First-principles data

* Ti3C2As in P63/mmc: PET-OMat-S (machine-learned potential) single-crystal elastic constant C44 136.4 GPa, ν_VRH 0.252, longitudinal sound velocity v_l (polycrystalline) 7.844 km s⁻¹, shear sound speed (polycrystalline) 4.520 km s⁻¹, elastic Debye temperature θ_D 647.5 K
* Ca3BaTe4 in Pm-3m, #221: PBEsol single-crystal elastic constant C44 15.07 GPa, ν_VRH 0.254, longitudinal sound velocity v_l (polycrystalline) 3.812 km s⁻¹, shear sound speed (polycrystalline) 2.191 km s⁻¹, elastic Debye temperature θ_D 222.8 K
* hexagonal K3Sb: PET-OMAD-S (machine-learned potential) single-crystal elastic constant C44 4.50 GPa, ν_VRH 0.277, longitudinal sound velocity v_l (polycrystalline) 2.966 km s⁻¹, shear sound speed (polycrystalline) 1.647 km s⁻¹, elastic Debye temperature θ_D 157.5 K
* Sn2SrS3 in P-3m1, #164: PET-MAD-S 1.6 (machine-learned potential) single-crystal elastic constant C44 42.67 GPa, ν_VRH 0.260, longitudinal sound velocity v_l (polycrystalline) 4.587 km s⁻¹, shear sound speed (polycrystalline) 2.613 km s⁻¹, elastic Debye temperature θ_D 292.5 K
* BaCaCu in P4/nmm: PET-OMAD-S (machine-learned potential) single-crystal elastic constant C44 7.55 GPa, ν_VRH 0.293, longitudinal sound velocity v_l (polycrystalline) 2.845 km s⁻¹, shear sound speed (polycrystalline) 1.539 km s⁻¹, elastic Debye temperature θ_D 161.4 K
* La2O2Te in P-3m1, #164: MACE-MPA-0 (machine-learned potential) single-crystal elastic constant C44 45.74 GPa, ν_VRH 0.278, longitudinal sound velocity v_l (polycrystalline) 4.312 km s⁻¹, shear sound speed (polycrystalline) 2.390 km s⁻¹, elastic Debye temperature θ_D 280.0 K
* KF3 in R-3m, #166: PET-MAD-S 1.6 (machine-learned potential) single-crystal elastic constant C44 8.45 GPa, ν_VRH 0.322, longitudinal sound velocity v_l (polycrystalline) 4.062 km s⁻¹, shear sound speed (polycrystalline) 2.082 km s⁻¹, elastic Debye temperature θ_D 283.4 K
* Hg5Se4Te in R3m: SevenNet-0 (machine-learned potential) single-crystal elastic constant C44 7.60 GPa, ν_VRH 0.401, longitudinal sound velocity v_l (polycrystalline) 2.607 km s⁻¹, shear sound speed (polycrystalline) 1.059 km s⁻¹, elastic Debye temperature θ_D 112.4 K
* In6NP4As in P3m1, #156: PET-OMat-S (machine-learned potential) single-crystal elastic constant C44 25.72 GPa, ν_VRH 0.290, empirical Vickers hardness estimate 4.398 GPa, longitudinal sound velocity v_l (polycrystalline) 4.461 km s⁻¹, shear sound speed (polycrystalline) 2.424 km s⁻¹, elastic Debye temperature θ_D 274.7 K
* PdTa5 in P4/mmm, #123: PET-OMat-S (machine-learned potential) single-crystal elastic constant C44 64.79 GPa, ν_VRH 0.380, longitudinal sound velocity v_l (polycrystalline) 4.017 km s⁻¹, shear sound speed (polycrystalline) 1.764 km s⁻¹, elastic Debye temperature θ_D 227.2 K
* GaCaAsO in P63mc, #186: SevenNet-0 (machine-learned potential) single-crystal elastic constant C44 22.58 GPa, ν_VRH 0.275, longitudinal sound velocity v_l (polycrystalline) 4.377 km s⁻¹, shear sound speed (polycrystalline) 2.440 km s⁻¹, elastic Debye temperature θ_D 299.4 K
* Ir2Si in Fm-3m, #225: PBEsol single-crystal elastic constant C44 45.02 GPa, Drude ħω_p (rms average over x, y and z) 9.111 eV, direction-averaged ρλ 5.079 10⁻¹⁶ Ω m², ν_VRH 0.377, longitudinal sound velocity v_l (polycrystalline) 4.900 km s⁻¹, shear sound speed (polycrystalline) 2.181 km s⁻¹
* Ga5PAs4 in I-4m2, #119: PET-OMAD-S+D3(BJ) (machine-learned potential) single-crystal elastic constant C44 51.59 GPa, ν_VRH 0.274, empirical Vickers hardness estimate 5.867 GPa, longitudinal sound velocity v_l (polycrystalline) 4.875 km s⁻¹, shear sound speed (polycrystalline) 2.720 km s⁻¹, elastic Debye temperature θ_D 324.4 K
* IrRuGe2 in P4/mmm, #123: MACE-MPA-0 (machine-learned potential) single-crystal elastic constant C44 40.65 GPa, ν_VRH 0.414, longitudinal sound velocity v_l (polycrystalline) 4.830 km s⁻¹, shear sound speed (polycrystalline) 1.851 km s⁻¹, elastic Debye temperature θ_D 258.0 K
* CdZn5Se2Te4 in P3m1: PET-OMAD-S (machine-learned potential) single-crystal elastic constant C44 18.33 GPa, ν_VRH 0.313, longitudinal sound velocity v_l (polycrystalline) 3.740 km s⁻¹, shear sound speed (polycrystalline) 1.950 km s⁻¹, elastic Debye temperature θ_D 216.3 K
* Mg2HfZn6 in P6/mmm: SevenNet-l3i5 (machine-learned potential) single-crystal elastic constant C44 15.08 GPa, ν_VRH 0.367, longitudinal sound velocity v_l (polycrystalline) 3.745 km s⁻¹, shear sound speed (polycrystalline) 1.718 km s⁻¹, elastic Debye temperature θ_D 224.1 K
* TaAuCuZn in F-43m: HSE06 single-crystal elastic constant C44 73.68 GPa, ν_VRH 0.408
* ZrZn6O8 in Fm-3m, #225: vdW-DF2 single-crystal elastic constant C44 52.48 GPa, ν_VRH 0.368, longitudinal sound velocity v_l (polycrystalline) 5.330 km s⁻¹, shear sound speed (polycrystalline) 2.434 km s⁻¹, elastic Debye temperature θ_D 357.3 K
* CdPb4Te5 in I4/mmm, #139: MACE-MPA-0 (machine-learned potential) single-crystal elastic constant C44 12.35 GPa, ν_VRH 0.284, longitudinal sound velocity v_l (polycrystalline) 2.876 km s⁻¹, shear sound speed (polycrystalline) 1.579 km s⁻¹, elastic Debye temperature θ_D 161.5 K
* Ga3InP3Sb in P3m1, #156: PET-OMat-S (machine-learned potential) single-crystal elastic constant C44 26.94 GPa, ν_VRH 0.263, empirical Vickers hardness estimate 4.969 GPa, longitudinal sound velocity v_l (polycrystalline) 4.729 km s⁻¹, shear sound speed (polycrystalline) 2.682 km s⁻¹, elastic Debye temperature θ_D 305.9 K
* AlFeMn2 in P4/mmm, #123: MACE-MPA-0 (machine-learned potential) (remark: doubtful: it relaxed to a cell whose proportions differ from the given one's by over 8%) single-crystal elastic constant C44 134.7 GPa, ν_VRH 0.313, longitudinal sound velocity v_l (polycrystalline) 5.776 km s⁻¹, shear sound speed (polycrystalline) 3.016 km s⁻¹, elastic Debye temperature θ_D 434.4 K
* TiTa2Mo in P4/mmm: N12 single-crystal elastic constant C44 -10.29 GPa
* SnCdPb2Se4 in R-3m, #166: PBEsol single-crystal elastic constant C44 32.68 GPa, ν_VRH 0.314, longitudinal sound velocity v_l (polycrystalline) 3.468 km s⁻¹, shear sound speed (polycrystalline) 1.806 km s⁻¹, elastic Debye temperature θ_D 202.3 K
* WNb4C2N3 in P-6m2, #187: MACE-MPA-0 (machine-learned potential) single-crystal elastic constant C44 113.3 GPa, ν_VRH 0.324, longitudinal sound velocity v_l (polycrystalline) 7.976 km s⁻¹, shear sound speed (polycrystalline) 4.072 km s⁻¹, elastic Debye temperature θ_D 611.9 K
* AgSrAs in P63/mmc, #194: PBEsol single-crystal elastic constant C44 30.51 GPa, ν_VRH 0.240, longitudinal sound velocity v_l (polycrystalline) 4.084 km s⁻¹, shear sound speed (polycrystalline) 2.387 km s⁻¹, elastic Debye temperature θ_D 272.7 K [observed: Debye temperature 220 K (single crystal, calorimetric, low-temperature Cp/T fit with T^3 and T^5 terms)]
* ScTiCu4SiAl in P4/mmm, #123: PET-OMAD-S (machine-learned potential) single-crystal elastic constant C44 64.59 GPa, ν_VRH 0.368, longitudinal sound velocity v_l (polycrystalline) 5.290 km s⁻¹, shear sound speed (polycrystalline) 2.417 km s⁻¹, elastic Debye temperature θ_D 341.5 K
* TaNbCSn in P-3m1: PET-MAD-S 1.6 (machine-learned potential) single-crystal elastic constant C44 78.52 GPa, ν_VRH 0.304, longitudinal sound velocity v_l (polycrystalline) 4.487 km s⁻¹, shear sound speed (polycrystalline) 2.381 km s⁻¹, elastic Debye temperature θ_D 315.4 K
* AlInZnS4 in I-4, #82: PET-OMAD-S (machine-learned potential) single-crystal elastic constant C44 33.20 GPa, ν_VRH 0.250, longitudinal sound velocity v_l (polycrystalline) 4.530 km s⁻¹, shear sound speed (polycrystalline) 2.614 km s⁻¹, elastic Debye temperature θ_D 309.8 K
* LuCaSe2 in R-3m, #166: SevenNet-l3i5 (machine-learned potential) single-crystal elastic constant C44 41.14 GPa, ν_VRH 0.300, longitudinal sound velocity v_l (polycrystalline) 3.896 km s⁻¹, shear sound speed (polycrystalline) 2.084 km s⁻¹, elastic Debye temperature θ_D 239.8 K
* CaRbAt3 in P63/mmc, #194: PET-MAD-S 1.6 (machine-learned potential) single-crystal elastic constant C44 2.03 GPa, ν_VRH 0.292, longitudinal sound velocity v_l (polycrystalline) 1.806 km s⁻¹, shear sound speed (polycrystalline) 0.979 km s⁻¹, elastic Debye temperature θ_D 88.97 K
* InY3S6 in R3, #146: MACE-MPA-0 (machine-learned potential) single-crystal elastic constant C44 24.98 GPa, ν_VRH 0.346, longitudinal sound velocity v_l (polycrystalline) 5.038 km s⁻¹, shear sound speed (polycrystalline) 2.445 km s⁻¹, elastic Debye temperature θ_D 280.4 K
* Ni3ZrSi2 in P6/mmm, #191: HSE06 (remark: doubtful) single-crystal elastic constant C44 110.0 GPa, ν_VRH 0.239, longitudinal sound velocity v_l (polycrystalline) 7.136 km s⁻¹, shear sound speed (polycrystalline) 4.181 km s⁻¹, elastic Debye temperature θ_D 588.4 K